Computed values

With r²SCAN, we obtain for tetragonal FeIr4 (#87) a volume per atom of 13.9 Å3/atom.

Calculations on orthorhombic Ti2Pd3 (#63) with r²SCAN yield an enthalpy of formation of -0.62 eV/atom.

With r²SCAN, we obtain for GdCr2Ge2C (P4/mmm) an enthalpy of formation of -0.37 eV/atom.

With r²SCAN, we obtain for rock-salt calcium monotelluride an elastic shear modulus of 26 GPa and a Young modulus of 65 GPa.

Calculations on YSb3Te6 (P21/m) with r²SCAN yield a mass per unit volume of 5.85 g cm⁻³, a signed distance to the hull of all other phases (positive above) of 32 meV atom⁻¹ and a cohesive energy per atom of 3.02 eV/atom.

Calculations on monoclinic Hg2CdTe3 (#9) with r2SCAN+rVV10 yield a calculated energy gap of 0.06 eV.

Calculations on monoclinic Y2OSe2 (#12) with HSE yield a calculated direct band gap of 3.02 eV.

Calculations on trigonal La3Pb2Br2 (#164) (non-spin-polarized) with r2SCAN+rVV10 yield an enthalpy of formation of -1.31 eV/atom.

With HSE06+D3, we obtain for monoclinic Tl2B2Se7 (#15) an enthalpy of formation of -0.27 eV/atom.

Calculations on wadeite-type potassium tetrasilicate with HSE yield a calculated direct band gap of 6.99 eV.

Calculations on ilmenite-type magnesium metastannate with the RPA on the bulk modulus (on r2SCAN's orbitals) yield a B_RPA of 167 GPa.

Calculations on cubic Co2AlSi (#225) with r²SCAN yield an elastic shear modulus of 123 GPa and a Young modulus of 310 GPa.

Calculations on AlCrCl6 (C2) with r²SCAN (remark: the magnetic order is undecided) yield a total magnetic moment per atom of 0.38 μB/atom.

Calculations on orthorhombic Sc4Bi3Se (#65) with the RPA on the bulk modulus (on r2SCAN's orbitals) yield a B_RPA of 69.2 GPa.

Calculations on CaPb2Sb2 (R-3m) with r²SCAN yield a volume per atom of 33.7 Å3/atom.

With GGA-PBEsol, we obtain for tetragonal Nb4CoSi(332) surface (#124) (non-spin-polarized) a workfunction of 4.31 eV.

Calculations on tetragonal Mn2Ni (#139) with r²SCAN yield an enthalpy of formation of -0.19 eV/atom.

With r²SCAN, we obtain for galena (lead monosulfide) a volume per atom of 26.7 Å3/atom. Experiment gives it a volume of 26.15 Å³/atom (diffraction).

Calculations on orthorhombic La3AlO6 (#36) with G₀W₀@r2SCAN, before the exciton yield a calculated G0W0 band gap without excitonic effects of 6.85 eV.

Calculations on monoclinic CaLu2Te4 (#10) with r2SCAN+rVV10 yield an enthalpy of formation of -1.65 eV/atom.

Calculations on orthorhombic Ca2SbH (#63) with r²SCAN yield a total magnetic moment per atom of 0.00 μB/atom.

Calculations on monoclinic TlSrF5 (#15) with r²SCAN yield an enthalpy of formation of -3.00 eV/atom.

With HSE, we obtain for tetragonal CuIn3P2Te2 (#115) a calculated energy gap of 0.75 eV.

Calculations on cubic ScAu2In(111) surface (#225) with r²SCAN yield a workfunction of 4.48 eV.